Computed values

compound & space group & case & theory & remark & magnetic moment [μB/atom] & measured \\
\hline
MgMnGe & P4/nmm & (001) surface, 19.3 Å film & GGA-PBEsol & - & 0.64 & - \\
Fe2AsI & P4mm & sheet, 4 layers & rev-vdW-DF2 & - & 1.15 & - \\
NiNbO$_4$(001) slab & P2/c & 5.0 Å film & r²SCAN & - & 0.17 & - \\
PdNi$_5$ & - & slab cut parallel to the (100) plane, about 8 Å thick ({110} on the underlying cubic axes), with Mn for the outermost Ni & r²SCAN & - & 1.82 & - \\
VNbO$_4$ & P$\bar{4}$2$_1$m & - & RPBE & - & 0.33 & - \\
hcp Co & P63/mmc & (0001) surface, 11.9 Å film & GGA-PBEsol & - & 1.61 & - \\
ordered CoGe$_{0.4}$Si$_{0.6}$ & C2/m & - & r²SCAN & - & 0.30 & - \\
Fe$_3$Sn & - & slab cut parallel to the (0001) plane, about 8 Å thick, with Ga for the outermost Sn & r²SCAN & - & 1.97 & - \\
Fe$_3$Co(010) slab & Cmmm & 8.1 Å film & GGA-PBEsol & - & 2.41 & - \\
V3MoO6 & R3 & - & PBE+D2 & - & 0.31 & - \\
CaMn$_5$S$_6$ & C2/m & - & LDA & not the ground state & 1.95 & - \\
PrCuO$_2$ & R$\bar{3}$m & - & GGA-PBE & - & 0.50 & - \\
Co2B & I4/mcm & (101) surface, 6.4 Å film & LDA & - & 0.63 & - \\
ScLaBiFeO6 & R3 & - & GGA-PBE & not the ground state & 0.50 & - \\
Cr & - & slab cut parallel to the (001) plane, about 10 Å thick, with Ni for the outermost Cr & LDA & - & 0.00 & - \\
CoFe & - & slab cut parallel to the (110) plane, about 10 Å thick, with Al for the outermost Fe & GGA-PBEsol & - & 1.43 & - \\
MnSnGe & P4/nmm & - & WC & not the ground state & 0.96 & - \\
SrMn$_2$As$_2$ & P$\bar{3}$m1 & - & GGA-PBE & not the ground state & 1.06 & - \\
FePd & P$\bar{6}$m2 & - & GGA-PBE & - & 1.61 & Fe0.5Pd0.5 (alloy, Fm-3m): saturation moment per atom 1.586 μB \\
L12 Ni$_3$Pd(111) slab & - & 6.3 Å film & WC & - & 0.66 & - \\
CsCl-type SiCo & - & - & GGA-PBE & - & 0.31 & - \\
Fe$_6$SnBi & P$\bar{6}$m2 & - & r²SCAN & - & 1.96 & - \\
MgFe$_2$O$_3$ & - & slab cut parallel to the (001) plane, about 13 Å thick, with Co for the outermost Fe & PBE+D2 & - & 1.14 & - \\
ordered Hf$_{0.5}$Ti$_{0.5}$MoO$_4$ & Pmmm & - & GGA-PBEsol & - & 0.33 & - \\
CoAg & P4/mmm & - & RPBE & - & 0.89 & - \\
MnCoPdNi & Pmm2 & - & GGA-PBEsol & - & 1.55 & - \\
RuFe$_2$(100) slab & Fmmm & 5.7 Å film & GGA-PBEsol & - & 1.79 & - \\
Co$_2$AlFe & P4/mmm & - & GGA-PBEsol & - & 1.22 & Co2AlFe (Fm-3m): saturation moment per atom 1.32 μB (low temperature compared to Tc, SQUID magnetometry) \\
L12 FeNi3 & Pm-3m & - & GGA-PBEsol & - & 1.19 & saturation moment per atom 1.2 μB (Cu3Au type, ordered, approximate) \\
NiFe & P-6m2 & - & LDA & - & 1.42 & Fe0.5Ni0.5 (alloy, Fm-3m): saturation moment per atom 1.65 μB (magnetisation) \\
FeCrSi$_2$ & P2$_1$ & - & GGA-PBE & - & 0.28 & - \\
FeSb$_2$ & Pnnm & - & GGA-PBEsol & - & 0.31 & - \\